Calculated properties

DFT-PBEsol predicts that CrTi₂Hf₂N₅ in Imm2 has a formation energy of -1.59 eV/atom. PET-MAD-S 1.6 (machine-learned potential) gives Ga₂ZnNa₆ in R3̄m a formation energy of -0.05 eV/atom. SevenNet-0 (machine-learned potential) gives Co₂RhIr in R3̄m a lowest optical phonon at the zone centre (negative if imaginary) of 58.42 cm⁻¹. DFT-PBE predicts that Sn₂CGe in R3m (-1% equibiaxial strain in (101̄0)) has a density of states within about 0.2 eV of the Fermi level of 0.184 states/eV per atom, a mean Fermi velocity of 4.310 10⁵ m/s, an energy relative to the unstrained cell of 1.833 meV/atom and a mean in-plane stress, positive in tension of -1.273 GPa. HSE06@PBE predicts that ordered Cd₀.₅Zn₀.₅Cl₂ in C2/m has a theoretical smallest direct gap of 5.209 eV. DFT-PBEsol predicts that WTiTe₈ in P422 has a lattice constant a of 6.446 Å, a lattice constant c of 6.738 Å, a density of 7.429 g/cm³ and a mean distance to the nearest neighbour of 2.816 Å. optB88-vdW predicts that BaNiSe2 in R-3m (+2% biaxial strain in the (0001) plane, other dimensions held) has a magnetic moment of 0.00 μB/atom. r²SCAN+D3(BJ) gives GaB₅N₅P in P3m1 a volume of 10.0 Å³/atom. GFN1-xTB (tight binding) gives wurtzite Si₀.₅Ge₀.₅ (+3% equibiaxial strain in (0001)) a hole mass (harmonic mean over directions) of 0.205 m_e, an energy relative to the unstrained cell of 19.64 meV/atom and a mean in-plane stress, positive in tension of 4.251 GPa. LDA (VWN) gives ordered W₀.₈Mo₀.₂N in Cm a density of states within about 0.2 eV of the Fermi level of 0.528 states/eV per atom. GFN1-xTB (tight binding) gives 8H-SiC (+0.5% [11̄00] uniaxial strain) a volume of 11.3 Å³/atom. Experimentally, unstrained SiC (8-layer polytype, P63mc) has a volume of 10.34 Å³/atom (diffraction). DFT-PBEsol predicts that ordered Sn₀.₅Ge₀.₅N in I4̄2d has a volume of 14.2 Å³/atom.